First-principles data

Compound; Symmetry; System; Theory; ρ(300 K) [μΩ cm]; experiment
CuAg; Fd-3m; -; PBEsol; 2.7; -
TaNb2Si3C6; P3m1; on the lattice of TaTi2Si3C6; PBEsol; 110.7; -
TaWMo2P4; Pmm2; -; r²SCAN; 21.5; -
IrO2; P42/mnm; under uniaxial strain of +1.5% in the [001] direction; PBEsol; 7.9; unstrained IrO2 (rutile, P42/mnm): resistivity 49 μΩ cm (300 K)
AlB2-type NbB2; -; -; PBEsol; 8.5; resistivity 12 μΩ cm (295 K, handbook value)
Sc3CuIn3Si2; P-62m; -; PBEsol; 36.6; -
Hf2WRu; P4/mmm; -; r²SCAN; 11.6; -
SrAgGa; Imm2; -; r²SCAN; 37.0; -
SrY2P; R-3m; on the lattice of CaY2P; PBEsol; 62.8; -
Ru4Zn2AlGe; P4/mmm; -; r²SCAN; 13.8; -
SrLaZn2Si2; P-3m1; -; r²SCAN; 75.8; -
IrCuAl2; P-6m2; -; r²SCAN; 17.5; -
ScTi2Si2; P4/mbm; -; PBEsol; 53.7; -
Ni2CuZn4; I4/mmm; -; r²SCAN; 10.1; -
V3AuCu; I4mm; -; PBEsol; 43.9; -
MoRu3Al2; Cmmm; -; r²SCAN; 18.9; -